{"compound": "PrFeGe3", "space_group": "I4mm", "system": "(111) surface", "method": "r2SCAN", "surface energy [J/m²]": 1.08}
{"compound": "Ni3O2(BO3)", "space_group": "Pbam", "method": "r2SCAN", "volume [Å³ per atom]": 9.0}
{"compound": "SrZrSiO₅", "space_group": "C2/c", "method": "r²SCAN+rVV10", "shear modulus [GPa]": 49, "Young's modulus [GPa]": 130}
{"compound": "Ag8Zn4In", "space_group": "C2/m", "method": "r2SCAN", "adsorption energy of H2O by r2SCAN [eV]": -0.27, "adsorption energy of NH3 by r2SCAN [eV]": -0.55, "adsorption energy of H2O less that of NH3 by r2SCAN [eV]": 0.277}
{"compound": "beta-SiB₃", "method": "HSE06", "computed band gap [eV]": 2.16, "measured": "band gap = 2.0 eV (diffuse reflectance)"}
{"compound": "LaAuSb₂", "space_group": "P4/nmm", "method": "r2SCAN", "density [g/cm³]": 9.07, "energy above competing phases [meV/atom]": 39, "cohesive energy [eV/atom]": 3.98, "states at Fermi level [per eV per atom]": 0.24}
{"compound": "CuIn3Sb2Te2", "space_group": "Cmm2", "method": "the study of doping limits (r²SCAN+rVV10, against HSE06's band edges)", "n-type doping limit below the conduction-band bottom [eV]": 0.118}
{"compound": "Na₂CaP₂O₇", "space_group": "P1̄", "method": "r2SCAN", "density [g/cm³]": 2.74, "energy above competing phases [meV/atom]": 1, "cohesive energy [eV/atom]": 5.26}